DFT results

| formula | space group | case | method | remark | result | experiment |
|---|---|---|---|---|---|---|
| K2AgAuTe2 | P-6m2 | (11-20) surface, 4.7 Å film | r2SCAN+D4+SOC | doubtful: it includes the strain energy of another functional's geometry | specific surface energy 0.36 J/m2 | - |
| HfSr2Te4 (010) | No. 55 | 6.6 Å slab | GGA-PBEsol | - | calculated smallest direct gap 0.583 eV | - |
| AuFeSc2 | No. 123 | Fe_Au^{×} center, 32-atom supercell, referenced to the pure elements | PET-OMat-S (machine-learned potential) | - | formation energy E_f 2.13 eV | - |
| SnPt3 | No. 194 | - | r²SCAN | - | a 5.711 angstrom; unit cell dimension c 4.631 angstrom; ρ_calc 17.87 g/cm^3; average distance from each atom to its closest neighbor 2.840 angstrom; minimum atomic pair distance r_min 2.837 angstrom | - |
| Sn4TaSe10 | No. 164 | - | HSE06+D3(BJ) | - | mean density of states in a window of roughly ±0.4 eV centred on EF 0.148 states/eV per atom | - |
| AuLaGe | - | film with its surfaces parallel to the (11-20) planes, thickness: approx. 9 Å, indexing: ordered cell, substitution: Cu for outermost Au | r²SCAN | - | work function 3.41 eV | - |
| Ru3MoSi2 (110) | No. 123 | 8.1 Å slab | GGA-PBEsol | - | mean density of states in a window of roughly ±0.2 eV centred on EF 0.557 states/eV per atom | - |
| Ga2Ag3Sc2 | No. 12 | Zn_Ga center, 1 out of 8 | r2SCAN+SOC | doubtful: it includes the strain energy of another functional's geometry | substitution energy 0.32 eV | - |
| Al2Ga3P4Sb | No. 44 | - | MVS | - | calculated energy band gap 1.36 eV | - |
| PtMg4Si2 (11-20) | No. 166 | 8.8 Å slab | HSE | - | calculated energy band gap 0.00 eV | - |
| BaAgIn6 | P4/mmm | - | GGA-PBEsol | - | mean density of states in a window of roughly ±0.4 eV centred on EF 0.330 states/eV per atom | - |
| GaBiO3 | No. 14 | - | GGA-PBEsol | - | frequency of the lowest Γ-point optical mode (negative values denote imaginary frequencies) 39.91 cm⁻¹ | - |
| PdPt4Rh3 | No. 12 | Ag_Rh center (next to 8 Pt and 4 Rh), 1 out of 12 | r²SCAN | - | a 5.492 angstrom; lattice parameter b 5.486 angstrom; unit cell dimension c 8.289 angstrom; mean distance between the dopant and its 12 nearest neighbours 2.770 angstrom; relative change in volume per atom 0.619 % | - |
| MnLiSb | No. 129 | Sn_Sb center, 1 out of 8 | SevenNet-l3i5 (machine-learned potential) | - | substitution energy 0.69 eV | - |
| Mn3N2 | P4/mmm | - | r2SCAN+rVV10 | - | mean density of states in a window of roughly ±0.4 eV centred on EF 0.328 states/eV per atom; largest on-site spin moment 3.475 μB | Mn3N2 (I4/mmm): ordered moment 3.4 μB (for Mn, 11 K, neutron powder diffraction) |
| PtCuSb | No. 216 | - | optB86b-vdW | - | mean density of states in a window of roughly ±0.4 eV centred on EF 0.491 states/eV per atom | - |
| AlTlAg2S4 | No. 82 | Si_Al center, 1 out of 4 | GGA-PBEsol | - | calculated widest band gap in the vicinity of the Fermi level 0.962 eV; calculated gap between the highest occupied and lowest unoccupied levels 0.000 eV | - |
| Cd2K2F2Br3Cl | No. 6 | - | GGA-PBEsol | - | formation enthalpy -1.74 eV per atom | - |
| Al3PtY3Si2 (10-10) | No. 189 | 17.8 Å slab | MS-B86bl | - | work function 2.76 eV | - |
| AlCuCr (001) | No. 129 | 8.4 Å slab | HSE12s | - | mean density of states in a window of roughly ±0.2 eV centred on EF 0.390 states/eV per atom | - |
| Cu3Ti3Ta | No. 183 | - | PET-OMAD-S (machine-learned potential) | - | average volume per atom 14.3 Å3/atom | - |
| In5NiPd4 | No. 123 | - | PET-OMat-S (machine-learned potential) | - | average volume per atom 17.6 Å3/atom | - |
| HgZn2CdSe3Te | No. 8 | - | HSE | - | calculated energy band gap 1.11 eV | - |
| In3As2Sb | Cmc21 | (110) surface, 8.6 Å film | r²SCAN | - | EA 3.83 eV | - |
| Al3CuPt4Sr2 | No. 115 | Ni_Cu center, 1 out of 4 | r2SCAN+rVV10 | - | mean density of states in a window of roughly ±0.4 eV centred on EF 0.464 states/eV per atom | - |
| BiLa2O5 | No. 5 | N_O center (site 2 of 5), 1 out of 20 | HSEsol | - | calculated widest band gap in the vicinity of the Fermi level 1.760 eV; calculated gap between the highest occupied and lowest unoccupied levels 1.760 eV; total spin magnetic moment of the cell 1 μB; largest on-site spin moment 0.771 μB | - |
| AgAu3Pd3 (10-10) | No. 176 | 12.9 Å slab | AM05 | - | mean density of states in a window of roughly ±0.2 eV centred on EF 0.637 states/eV per atom | - |
| NiAg2Sr2O2Se2 | No. 139 | - | GGA-PBEsol | - | mean density of states in a window of roughly ±0.2 eV centred on EF 0.497 states/eV per atom; spin polarisation near the Fermi level -55.44 %; G_VRH 33.83 GPa; Young's modulus (Voigt–Reuss–Hill average) 88.20 GPa; C11 127.7 GPa; C12 91.48 GPa | - |
| Co4IrZr | No. 216 | Co_Ir^{×} center, 24-atom supercell | r²SCAN | - | mean density of states in a window of roughly ±0.4 eV centred on EF 1.004 states/eV per atom; spin polarisation near the Fermi level -57.83 %; total spin magnetic moment of the cell 29.15 μB; largest on-site spin moment 1.922 μB | - |
| Zn2Pt3Ti2 (0001) | No. 166 | 19.9 Å slab | r²SCAN | - | mean density of states in a window of roughly ±0.2 eV centred on EF 0.423 states/eV per atom | - |
| Mg2NbRh4In | P4/mmm | - | PBEsol+DMFT | - | max. long-lived d moment (PM state) 0.069 μB; largest instantaneous d-shell magnetic moment 1.696 μB | - |
| Sc6SnSe5 | C2/m | Al substituting for Sc (site 1 of 2), 1 in 24 | r²SCAN | - | substitution energy 2.68 eV | - |